DFT results

mBEEF run on Mg2AsPSe6 [R3] finished: m_e* = 0.65 m_e
optB88-vdW run on CaIn₂Sn₂ [P3̄m1, #164] finished: average volume per atom = 30 Å³/atom
DFT-LDA run on SbSeCl [C2/m] finished: lowest zone-centre optic mode frequency (negative when imaginary) = 52.98 1/cm
PET-OMAD-S (machine-learned potential) run on Al₇As₂Sb₅ [R3m, #160] finished: bulk modulus B_0 = 54 GPa
r2SCAN meta-GGA run on Al₂BP₃ [P3m1, #156], pressure: 3 GPa finished: ΔV/V_0 = -2.785 %
HSE06 hybrid DFT run on Ga3AlP2As2 [R3m], +1% biaxial strain in the (11-20) plane finished: calculated band gap E_g = 1.9 eV
r2SCAN meta-GGA run on Sc₂InAuO₆ [P1̄, #2] finished: mean electronic dielectric constant ε_∞ = 5.287, zero-frequency electronic refractive index (directional average) = 2.299
DFT (PBEsol) run on Tl₃VSe₃S [R3m, #160] (remark: doubtful) finished: m_e* = 1.35 m_e
OFR2 run on TiNbVBi [I4/mmm, #139] finished: density of states N(E) averaged over approximately E_F ± 0.4 eV = 0.801 states/eV per atom, energy of mixing ΔE_mix (reference states: Ti₂VBi and Nb₂VBi, both in space group P4/mmm) = -3.636 meV/atom
PET-OMAD-S (machine-learned potential) run on ordered In₀.₄Ga₀.₄Al₀.₂P [Imm2, #44] finished: formation energy from the elements = -0.3 eV per atom
DFT-LDA run on gallium mononitride (GaN) finished: average volume per atom = 11 Å³/atom [experimental value: volume = 11.52 Å³/atom (diffraction)]
DD-RSH-CAM run on aluminium tetraoxycarbide (Al₄CO₄) [Cmc2₁, #36] finished: calculated smallest valence-to-conduction band gap at the same k-point = 6.814 eV
HSE06 hybrid DFT run on Ni₂AuSi [P4/mmm, #123], at the lattice parameters of Ni₂AuGa (remark: doubtful) finished: density of states N(E) averaged over approximately E_F ± 0.2 eV = 0.373 states/eV per atom, largest local magnetic moment (spin contribution) = 0.259 μB
DFT (PBEsol) run on LiYS₂ [I4₁/amd, #141] finished: formation energy from the elements = -1.9 eV per atom
TM run on ordered Ga₀.₂Al₀.₈As₀.₂Sb₀.₈ [R3m, #160], (0001)-plane biaxial strain: +1.5% (remark: doubtful: the cell isn't fully relaxed) finished: ΔE vs. the undeformed cell = 4.692 meV/atom, average in-plane stress (tensile positive) = 1.703 GPa
HSE06 hybrid DFT run on ordered Ga₀.₅Al₁.₅NSb [P4̄m2, #115] finished: calculated band gap E_g = 0.0 eV
BEEF-vdW run on BeMgSn₂As₄ [I4̄2m, #121] (remark: without LO-TO splitting) finished: top zone-centre optical mode = 469 1/cm
DFT-LDA run on lanthanum sesquioxide (La₂O₃) [Pbcn, #60] finished: average volume per atom = 17 Å³/atom [experimental value: La2O3 (Ia-3): volume = 18.62 Å³/atom (diffraction)]
r2SCAN meta-GGA run on ScNbV₂P₂ [I4mm, #107] finished: ρ_calc = 5.704 g cm⁻³, average distance from each atom to its closest neighbor = 2.538 angstrom, unit-cell parameter a = 3.600 angstrom, c = 13.55 angstrom, ⟨d_NN⟩ (Nb site, 13-fold coordination) = 2.918 angstrom
r2SCAN meta-GGA run on orthorhombic tridymite (silicon(IV) oxide) [C222₁, #20] finished: lowest zone-centre optic mode frequency (negative when imaginary) = 52.05 1/cm, mean electronic dielectric constant ε_∞ = 2.153, zero-frequency electronic refractive index (directional average) = 1.467 [experimental value: SiO2 (amorphous): electronic permittivity = 2.1, refractive index = 1.458 (fibre core)]
r2SCAN+D3(BJ) run on Hf5S3Se5Te2 [P3m1] finished: formation energy from the elements = -1.5 eV per atom
r2SCAN meta-GGA run on Ga₂AlN₂As [P3m1, #156] finished: average volume per atom = 14 Å³/atom
MACE-MPA-0 (machine-learned potential) run on SrLu₂S₄ [Fd3̄m, #227] finished: bulk modulus B_0 = 58 GPa
HSE12s run on SnSi₂ [I4₁/amd, #141] finished: calculated smallest valence-to-conduction band gap at the same k-point = 0.550 eV